[PBE] InAl2AsP2 (space group Cm): theoretical band gap = 1.55 eV
[SevenNet-0 (machine-learned potential)] Sr2TiRuO6 (space group I4/m), +3% uniaxial strain along [001], other dimensions held: energy relative to the unstrained cell = 8.173 meV/atom, uniaxial stress, positive in tension = 6.742 GPa
[MEAM (force field)] CoFe₂Ni (space group #99): volume = 11.4 Å³/atom
[PBE] Co₃Cu₅ (space group #10): net magnetic moment = 0.64 μB/atom
[PET-MAD-S 1.6 (machine-learned potential)] ordered Hf₀.₅Ti₀.₅N (space group #59), -1% isotropic strain within the (001) plane: volume = 10.5 Å³/atom
[PW91] AlBP₂ (space group #160): theoretical smallest direct gap = 1.212 eV
[MACE-MPA-0 (machine-learned potential)] ordered PbSe₀.₅S₀.₅ (space group #115): volume = 38.6 Å³/atom
[PBE] Ge₂ZrTiO₆ (space group #160) (remark: doubtful): mean electron effective mass = 1.50 m_e
[PBEsol] TaNb4P5 (space group P-6m2), -1% biaxial strain in the (0001) plane: strain normal to the (0001) plane = 0.691 %
[MACE-MPA-0 (machine-learned potential)] La₂AuCuSe₄ (space group #28): formation energy = -1.31 eV/atom
[SCAN] AgCo (space group #187): density of states within about 0.2 eV of the Fermi level = 0.461 states/eV per atom, mean Fermi velocity = 5.929 10⁵ m/s, spin polarisation near the Fermi level = -45.69 %, largest spin moment on one atom = 1.941 μB
[PET-OMat-S (machine-learned potential)] Fe₂CoPdNi₄ (space group #47): formation energy = -0.05 eV/atom
[r2SCAN] LaSO (space group Cmce), +1.5% uniaxial strain along [100], other dimensions held: mean electron effective mass = 0.68 m_e
[r2SCAN] nickel(II) oxide (NiO) (space group #123), same cell size and shape as SnO: density of states within about 0.4 eV of the Fermi level = 0.607 states/eV per atom, spin polarisation near the Fermi level = -56.33 %, largest spin moment on one atom = 1.164 μB; vs experimental value: NiO (Fm-3m): ordered moment 1.94 μB (for Ni, at 2 K, by neutron diffraction, on a powder)
[LDA] WVO4 (space group Cmmm), +2% biaxial strain in the (001) plane: density of states within about 0.2 eV of the Fermi level = 0.531 states/eV per atom, energy relative to the unstrained cell = 13.66 meV/atom, mean in-plane stress, positive in tension = 11.18 GPa
[HSE06@PBE] ZrSnHf₂Si₄O₁₆ (space group #71): theoretical smallest direct gap = 4.031 eV